PBEsol0 predicts that CdHg₆Te₇ (cadmium mercury telluride) in R3m has a V/N of 33.8 Å^3/atom. HSEsol gives ZnSnS₂ (zinc tin sulfide) in C2/m (remark: doubtful: the gap is so narrow that the bands may be inverted) an electron effective mass of 0.24 mₑ. GGA-PBEsol gives AgInSnTe₄ (silver indium tin telluride) in I4̄ a directionally averaged hole effective mass (harmonic mean) of 0.113 mₑ, a Hill-averaged shear modulus GH of 14.95 GPa, a Young's modulus E in the Hill approximation of 38.15 GPa, an elastic stiffness c11 of 40.40 GPa and an elastic stiffness c12 of 22.36 GPa. Stillinger-Weber (force field) predicts that Cd3HgS3Te in P3m1 has an elastic stiffness c44 of 27.04 GPa, a Hill-averaged Poisson ratio of 0.284, a speed of sound (longitudinal, polycrystalline) of 4.047 km/s, a shear sound speed (polycrystalline) of 2.223 km/s and a Debye temperature ΘD from the average sound velocity of 246.1 K. GGA-PBEsol predicts that Sn₂AsS in R3̄m (-2.4% uniaxial strain along [11-20]) (remark: doubtful) has an elastic strain energy of 1.667 meV per atom. r2SCAN meta-GGA predicts that Zr₂TiN₃ (zirconium titanium nitride) in Immm has a DOS within ~0.2 eV of EF of 0.397 states/eV per atom, a Drude plasma energy ħω_p averaged over directions of 7.544 eV and a ⟨ρλ⟩ (orientational average) of 7.057 10⁻¹⁶ Ω m². HSE06 hybrid DFT gives BaSiN₂ in I4̄2d (remark: without LO-TO splitting) a highest-frequency Γ mode without LO–TO splitting of 1004 cm⁻¹. LDA+SOC predicts that 1T-TaTe₂ in P3̄m1 has a V/N of 25.2 Å^3/atom. When TaTe2 (C2/m) is measured, the volume is 26.32 Å³/atom (diffraction). GGA-PBEsol gives Be₂SnZn₂Te₅ (beryllium tin zinc telluride) in Imm2 (remark: doubtful) a mean electronic dielectric constant ε∞ of 11.24 and a n∞ (orientational average) of 3.352. GGA-PBEsol predicts that In₆WO₁₂ (indium tungsten oxide) in R3̄ (-3.6% uniaxial strain along [0001], other dimensions held) has a lowest Γ-point phonon frequency excluding acoustic modes (imaginary reported as negative) of 88.65 cm⁻¹, a mean electronic dielectric constant ε∞ of 5.365, a n∞ (orientational average) of 2.316 and an extraordinary minus ordinary refractive index of -0.089. B1WC gives GaAl₅As₆ (gallium aluminum arsenide) in P4̄m2 (on the lattice of GaAl5P6) a calculated band gap Eg of 1.93 eV. HLE16 predicts that AlIn₃O₆ (aluminum indium oxide) in R3 (remark: doubtful) has a directionally averaged hole effective mass (harmonic mean) of 2.155 mₑ. r2SCAN meta-GGA predicts that InAlN2 in P3m1 (at 5 GPa) has a relative volume variation of -2.776 %. r2SCAN meta-GGA gives rhombohedral Ni₃C (+1% uniaxial strain along [11-20]) a mean strain normal to the load axis of -0.376 %. GFN1-xTB (tight binding) predicts that Ga₄AlBP₆ in P3m1 has an elastic stiffness c44 of 36.79 GPa, a Hill-averaged Poisson ratio of 0.287, a calculated Vickers hardness (empirical relation) of 5.845 GPa, a speed of sound (longitudinal, polycrystalline) of 6.192 km/s, a shear sound speed (polycrystalline) of 3.385 km/s and a Debye temperature ΘD from the average sound velocity of 410.1 K. r2SCAN meta-GGA gives OII-HfO₂ (-2% uniaxial strain along [010]) a lowest Γ-point phonon frequency excluding acoustic modes (imaginary reported as negative) of 88.49 cm⁻¹, a mean electronic dielectric constant ε∞ of 5.332 and a n∞ (orientational average) of 2.309. Experiment gives unstrained HfO2 (phase not stated) an electronic permittivity of 4 (from refractive index squared) and a refractive index of 1.95 (infrared). DD-RSH-CAM predicts that zinc blende AlN (+1.5% uniaxial strain along [001]) has a calculated lowest direct band-gap energy E_dir of 6.212 eV. Measurements on AlN (F-43m) find a smallest direct gap of 5.93 eV (film, spectroscopic ellipsometry). MACE-MPA-0 (machine-learned potential) predicts that Cs₂PdH₆ (cesium palladium hydride) in Fm3̄m has an E_form of -0.29 eV/atom. r2SCAN meta-GGA gives MgGa₂SiN₄ in I4̄2m a lowest Γ-point phonon frequency excluding acoustic modes (imaginary reported as negative) of 212.1 cm⁻¹, a mean electronic dielectric constant ε∞ of 4.783, a n∞ (orientational average) of 2.187 and an extraordinary minus ordinary refractive index of 0.017. DFT-LDA predicts that intermetallic CoMn₈ in I4/mmm (on the lattice of CoNi8) has a calculated band gap Eg of 0.00 eV. SOGGA gives MgFeO₂ (magnesium iron oxide) in P4/mmm a V/N of 9.5 Å^3/atom. SOGGA11 predicts that LiAg2SbS4 in I-4 (-0.5% uniaxial strain along [110]) has a calculated band gap Eg of 1.29 eV. WC predicts that intermetallic Ru₂Ni in I4/mmm has an E_form of 0.14 eV/atom. HSE06 hybrid DFT gives SrBi2HfO6 in R3 (at 3 GPa) a lowest Γ-point phonon frequency excluding acoustic modes (imaginary reported as negative) of 76.28 cm⁻¹. r2SCAN meta-GGA predicts that intermetallic SrMgAgSn₂ in I4̄m2 (+1.5% uniaxial strain along [001]) has a cell length a of 4.625 Å, a unit cell dimension c of 12.49 Å, a mass density of 5.682 g cm⁻³, a mean nearest-neighbour (NN) spacing of 3.002 Å, a shortest bond length from Sr to its first coordination sphere of 3.568 Å and a first-shell Sr bond distance (max.) of 3.886 Å. HSE06 hybrid DFT gives CsAuH₂ (cesium gold hydride) in R3̄m a calculated band gap Eg of 4.17 eV. GGA-PBEsol gives In₂Al₅P₃As₄ in R3m a V/N of 23.2 Å^3/atom. r2SCAN meta-GGA predicts that NaLiAl₂Te₄ (sodium lithium aluminum telluride) in I4̄ has a static dielectric constant κ of 7.7. SevenNet-0 (machine-learned potential) predicts that Cd₅BeS₄Se₂ in Pmm2 (remark: without LO-TO splitting) has a highest-frequency Γ mode without LO–TO splitting of 512 cm⁻¹. GGA-PBEsol gives ZrAuRh in I4mm a mass density of 12.62 g cm⁻³, a mean nearest-neighbour (NN) spacing of 2.776 Å, a cell length a of 3.420 Å, a unit cell dimension c of 8.802 Å and a mean Rh-site bond distance (CN = 10) of 2.844 Å. r2SCAN meta-GGA gives MnP-type WP (+2% uniaxial strain along [100]) a first-shell P bond distance (max.) of 2.868 Å and a mean strain normal to the load axis of -0.545 %. r2SCAN meta-GGA predicts that PbSnTeSe in P2₁/m (+1.2% shear strain between [100] and [010]) has a lowest Γ-point phonon frequency excluding acoustic modes (imaginary reported as negative) of -34.53 cm⁻¹.